Computed values

ZnRhNiTa (I$\bar{4}$m2)
functional: DFT-PBEsol
remark: doubtful
electrical resistivity at 300 K: 46 μΩ cm

3R-MoS2 (R3m), +2% uniaxial strain along [0001]
functional: r2SCAN+rVV10
mean atomic volume: 18 Å³/atom
observed: unstrained MoS2 (R3m): volume = 17.73 Å³/atom (diffraction)

NbPd6Sn (P4/mmm)
functional: DFT-HSE06
remark: doubtful: it includes the strain energy of another functional's geometry
heat of formation: -0.6 eV per atom

Hf$_4$Sc (I4/m)
functional: DFT-r2SCAN
density: 11.12 g/cm^3
mean nearest-neighbour (NN) spacing: 3.148 Å
cell length a: 7.115 Å
lattice constant c: 4.476 Å
average distance between Hf and its 12 nearest neighbours: 3.175 Å

Cd$_2$HgMgTe$_4$ (Cm)
functional: DFT-PBEsol
bulk modulus B$_0$: 40 GPa

zinc silicon nitride (ZnSiN$_2$) (P3m1), at 6 GPa
functional: DFT (LDA)
computed E$_g$ (direct): 1.036 eV

LaYTa2O8 (P2), -2.4% biaxial strain in the (001) plane
functional: DFT-r2SCAN
remark: without LO-TO splitting
maximum zone-center phonon frequency (no LO-TO splitting): 825 cm^-1

InPd$_3$ (Pm$\bar{3}$m), -0.75% (111) biaxial strain
functional: DFT-PBEsol
mean atomic volume: 16 Å³/atom

MgSn2Se3 (P-3m1)
functional: DFT-r2SCAN
mean atomic volume: 25 Å³/atom

AgPS (Pnma), -2.4% (001) biaxial strain
functional: DFT-HSE06
computed E$_g$ (direct): 1.134 eV
strain energy E$_s$: 6.453 meV atom⁻¹
avg. in-plane stress (+ = tension): -2.105 GPa

GaAsO4 (I-4), on the lattice of GaVO4
functional: DFT-HSE06
computed E$_g$ (direct): 4.910 eV

SiGe (R-3m)
functional: DFT-PBEsol
softest optical mode frequency at q = 0 (negative if unstable): 54.66 cm^-1

Ca$_2$AsPS$_6$ (R3)
functional: rev-vdW-DF2
mean atomic volume: 24 Å³/atom

Al$_3$GaIn$_4$P$_8$ (P$\bar{4}$m2)
functional: TASK
directionally averaged hole effective mass (harmonic mean): 0.301 m0

Sc2HfO (Cmmm)
functional: DFT-r2SCAN
mean atomic volume: 17 Å³/atom

ZnAuGe (F$\bar{4}$3m)
functional: DFT-r2SCAN
density of states N(E) averaged over approximately E$_F$ ± 0.2 eV: 0.278 states/eV per atom
Fermi velocity averaged over the Fermi surface: 11.00 10⁵ m/s
orientationally averaged unscreened plasma frequency: 7.056 eV
orientation-averaged ρλ product: 11.61 10⁻¹⁶ Ω m²